DFT results

PET-MAD-S 1.6 (machine-learned potential) run on C40 chromium disilicide, +2.4% uniaxial strain along [0001] (remark: without LO-TO splitting) finished: highest zone-center phonon frequency = 451 cm-1; vs experiment: unstrained CrSi2 (P6422): highest zone-centre phonon = 456 cm⁻¹ (single crystal, 295 K, circularly polarised Raman)